DFT results

| crystal | space group | method | remark | magnetic moment [Bohr magnetons per atom] | observed |
|---|---|---|---|---|---|
| RbLuW2O8 | Pbcn | HSE06 | - | 0.00 | - |
| Ga₂La₂I | #194 | PBE | - | 0.00 | - |
| SnIrO4 | I41md | r2SCAN | the magnetic order is undecided | 0.17 | - |
| Mo2ReC2 | I4/mmm | PBE | - | 0.00 | - |
| Cu₅Eu | #191 | r2SCAN | - | 1.21 | saturation moment per atom = 1.167 μB (single crystal, 2 K, saturation magnetisation) |
| Pd₅Rh₄V₂Mg | #123 | r2SCAN | - | 0.00 | - |
| Zn₂CuCa₂P₃ | #194 | PBE | - | 0.00 | - |
| Au₁₂Se₂S₅ | #3 | r2SCAN+D4 | - | 0.00 | - |
| Mn₂Ge | #216 | r2SCAN | - | 0.09 | - |
| PbPt₇ | #139 | r2SCAN | - | 0.00 | - |
| FeSc₂Si₂ | #127 | r2SCAN | - | 0.00 | - |
| PdHgF₄ | #14 | r2SCAN | - | 0.00 | - |